First-principles data

DFT-PBE gives Ti2PdSi3 in C222 a calculated VBM–CBM gap of 0.00 eV. DFT-PBEsol gives PdNi3Si4 in Pm (biaxial ε_∥ = +2%, (100) plane) a calculated VBM–CBM gap of 0.00 eV. DFT-PBE predicts that BaReO3 in P63mc (biaxial ε_∥ = +2%, (0001) plane) has a calculated VBM–CBM gap of 0.00 eV. HSE06@PBE gives HfSiO4 in F-43m (+2% biaxial strain in the (001) plane, other dimensions held) a calculated VBM–CBM gap of 6.29 eV. Experimentally, unstrained HfSiO4 (amorphous) has a band gap of 6.0 eV. revPBE+D3 gives InS in I4/mcm a calculated VBM–CBM gap of 0.35 eV. As measured, InS (Pnnm) has a band gap of 1.9 eV (single crystal, 300 K, optical measurements). HSE03 gives ZnSiN2 in R3m a calculated VBM–CBM gap of 1.60 eV. HSE06@PBE gives InAl5P2As4 in Pmm2 (-1.2% biaxial strain in the (010) plane) a calculated VBM–CBM gap of 1.80 eV. DFT-PBE gives tetragonal InTe in I4/mcm (at 4 GPa) a calculated VBM–CBM gap of 0.00 eV. Measurements on InTe (I4/mcm) at ambient pressure find a band gap of 0.22 eV (polycrystal, optical absorption). GW (G0W0@PBE) predicts that NaBiS2 in R-3m has a calculated VBM–CBM gap of 2.15 eV. When NaBiS2 (alloy, Fm-3m) is measured, the band gap is 1.4 eV (nanostructure, optical absorption). WC gives Zn2SSe in P-4m2 a calculated VBM–CBM gap of 1.51 eV. DFT-PBEsol predicts that Na3Ag3P2 in Pmmm has a calculated VBM–CBM gap of 0.00 eV. GW (G0W0@PBE) predicts that 2H-SiC (biaxial ε_∥ = +0.75%, (0001) plane) has a calculated VBM–CBM gap of 3.24 eV. Experiment gives unstrained SiC (2H, P63mc) a band gap of 3.3 eV (298 K, indirect, approximate).